First-principles data

With r2SCAN+rVV10, we obtain for a neutral missing P atom (v_{P}) in trigonal Na₃Sc₃Ag₆As₄P₂ [P321] (36 atoms/cell) (remark: doubtful: the moment doesn't fit the electron count, so bands are partly filled on this k-mesh) a total magnetization of the cell of 0.778 Bohr magnetons and a largest single-site spin moment (m_max) of 0.129 Bohr magnetons. Calculations on a neutral missing O atom (v_{O}) (site 2 of 3) in θ-alumina [C2/m] (Al-rich case, periodic cell with 30 atoms) with PET-OMat-S (machine-learned potential) yield an E_f of 1.12 eV. With PBE, we obtain for rhombohedral RbO₃Cl [R3m] a cell volume per atom of 19.8 Å³ per atom. In experiments on it, the volume is 17.51 Å³/atom (diffraction). Calculations on orthorhombic ordered Sn₀.₅Ge₀.₅O₂ [Cmmm] with HSE06@PBE yield a calculated minimum direct energy gap of 2.345 eV.